DFT results

Calculations on LaYGa in Pnma with r²SCAN yield a saturation magnetic polarisation J_s of 0.13 T and a spin polarization at the Fermi level of 68 %. Calculations on Co2FeSe4 in C2/m with r²SCAN yield an EFG tensor eigenvalue V_zz for Co of 1.39 ×10²¹ V/m², a Co-site field-gradient asymmetry parameter of 0.14, a magnitude of the Co quadrupole coupling constant of 14.1 MHz, a highest-frequency Co NQR line of 3.01 MHz, an EFG tensor eigenvalue V_zz for Fe of 12.0 ×10²¹ V/m² and a Fe-site field-gradient asymmetry parameter of 0.14. With r²SCAN, we obtain for Ta3Mn2Ru in P4/mmm a stiffness coefficient c11 of 478 GPa, a stiffness coefficient c12 of 151 GPa, a stiffness coefficient c13 of 157 GPa, a stiffness coefficient c33 of 477 GPa, a stiffness coefficient c44 of 101 GPa and a stiffness coefficient c66 of 102 GPa. Calculations on C8H18BrLiN2O4 in Fdd2 with r²SCAN+rVV10 yield a K/G of 2.31, a longitudinal sound velocity v_L of 3.96 km/s, a transverse elastic wave velocity v_t of 2.08 km/s, an average sound velocity of 2.32 km/s, a θ_D of 327 K and a minimal lattice thermal conductivity (k_min) of 1.0 W/(m K). With r²SCAN, we obtain for TiS2 in I4/m a first-order pressure coefficient of the electronic gap of -68.1 meV/GPa, a theoretical band-gap deformation potential dE_g/d ln V of 3.13 eV, a theoretical direct band gap deformation potential ∂E_g,dir/∂ln V of 3.20 eV and a K of 46.0 GPa. As measured, TiS2 (P-3m1) has a bulk modulus of 45.9 GPa (by x-ray diffraction under pressure). Calculations on Sn2TeI2 in R-3m with r²SCAN+rVV10 yield a ⟨q_Bader⟩(Sn) of 0.84 e, a ⟨q_Bader⟩(Te) of -0.75 e and a ⟨q_Bader⟩(I) of -0.47 e. Calculations on CsKBa2I6 in R3 with r²SCAN+rVV10 yield a theoretical minimum direct band gap with spin-orbit coupling of 4.25 eV. Calculations on TlBeGaCl4 in P21/m with r²SCAN+rVV10 shifted to the HSE06 gap yield an E_onset (direct absorption, α = 1/μm) of 4.09 eV, a theoretical onset energy in excess of the band gap E_g of 0.18 eV, an E_onset (direct absorption, α = 10/μm) of 4.71 eV, a direct absorption coefficient at 589 nm of 0.00 per μm and a theoretical maximum power conversion efficiency of a 0.5 μm thick solar cell from direct absorption of 0.0 %.